First-principles data

Compound & Space group & System & Theory & Remark & Result & lab value \\
\hline
HfVN2 & P-6m2 & - & PBE & - & density 10.30 g/cc; average nearest-neighbour interatomic distance 2.158 Å; length of lattice vector a 2.936 Å; lattice parameter c 5.560 Å; average of the 6 shortest interatomic distances from the V site 2.122 Å & - \\
TiNbAl4 & P2 & - & optB86b-vdW & - & near-Fermi-level density of states (DOS, window half-width ≈ 0.4 eV) 0.843 states/eV per atom & - \\
C15 Laves phase BaPd2 & Fd-3m & +2.4% biaxial strain in the (001) plane, other dimensions held & PBE+rVV10L & doubtful & near-Fermi-level density of states (DOS, window half-width ≈ 0.2 eV) 0.246 states/eV per atom & - \\
MgInAlO4 & Imma & - & MACE-MPA-0 (machine-learned potential) & - & shear modulus (VRH average) 76.07 GPa; Young's modulus E in the Hill approximation 196.5 GPa; VRH Poisson's ratio 0.292; v_L (polycrystal) 7.380 km/s; transverse elastic wave velocity in the polycrystal 4.001 km/s; Debye temperature Θ_D from the average sound velocity 589.1 K & - \\
Co & Fm-3m & +1% biaxial strain in the (110) plane & PBE & - & net magnetization 1.63 μ_B/atom & unstrained Co (fcc, Fm-3m): saturation moment per atom = 1.7 μB (bulk phase value) \\
Zr4CN3 & Pm-3m & - & PBEsol & - & length of lattice vector a 4.581 Å; density 7.237 g/cc; average nearest-neighbour interatomic distance 2.290 Å & - \\
Fe3In2 & R-3m & (0001) in-plane biaxial strain of +1% & vdW-DF-C09 & - & net magnetization 1.18 μ_B/atom & - \\
TlBiS2 & R-3m & - & revPBE & - & cell volume per atom 29.1 Å³/atom & volume = 26.59 Å³/atom (295 K, diffraction) \\
Pb2Hg3SeTe4 & Imm2 & - & PBEsol & - & reciprocal of the direction-averaged inverse hole effective mass 0.739 m_0 & - \\
Co3NiSi8 & Pmmm & (001) in-plane biaxial strain of +1% & PBEsol & - & strain-induced change in total energy 2.706 meV atom⁻¹; average in-plane stress (tensile positive) 3.254 GPa & - \\
SrZrC2I2 & Cm & +2.4% biaxial strain in the (001) plane & PBE+D3(BJ) & - & cell volume per atom 25.1 Å³/atom & - \\
Cd3BN3 & P4/mmm & - & SevenNet-0 (machine-learned potential) & - & cell volume per atom 13.9 Å³/atom & - \\
Ag3Cu2NiSn2 & Amm2 & - & PET-OMat-S (machine-learned potential) & - & lowest zone-centre optic mode frequency (negative when imaginary) 43.15 cm^-1 & - \\
ScYN2 & P4/mmm & - & PBEsol & - & c44 141.6 GPa & - \\
AlB2N2P & Cm & - & PBE+D3(BJ) & - & m_e* 0.66 m_0 & - \\
CuSnF6 & R-3 & - & SevenNet-l3i5 (machine-learned potential) & - & cell volume per atom 14.1 Å³/atom & volume = 13.12 Å³/atom (diffraction) \\
Ag2CuAl & P3m1 & - & LDA & doubtful & avg. Fermi velocity v_F 9.261 10⁵ m/s & - \\
w-BN & P63mc & -1.6% uniaxial strain along [11-20] & PBE & without LO-TO splitting & highest optical phonon frequency at Γ 1120 cm^-1 & unstrained BN (hexagonal, AA' stacking, P63/mmc): highest zone-centre phonon = 1367 cm⁻¹ (infrared spectroscopy) \\
ordered Mg0.25Hg0.75Te & Cm & keeping the CdHg3Te4 lattice & PBE & doubtful: so small a gap may close between the k-points & calculated bandgap 0.02 eV & - \\
ZnSiO3 & Imm2 & (010) in-plane biaxial strain of +2% & PBEsol+D3 & - & calculated min. direct gap 2.510 eV & - \\
Ag2AuIn & Fm-3m & - & PBE & without LO-TO splitting & highest optical phonon frequency at Γ 126 cm^-1 & - \\
Li & Im-3m & - & r2SCAN & - & compression modulus 13 GPa & bulk modulus = 12 GPa (298 K) \\
B2 W0.5Mo0.5 & - & - & PBE & - & length of lattice vector a 3.173 Å; density 14.55 g/cc; average nearest-neighbour interatomic distance 2.748 Å & - \\
Na2HgI4 & I-4 & - & r2SCAN & - & density 4.072 g/cc; average nearest-neighbour interatomic distance 2.907 Å; length of lattice vector a 6.801 Å; lattice parameter c 13.30 Å; average of the 4 shortest interatomic distances from the Na site 3.074 Å & - \\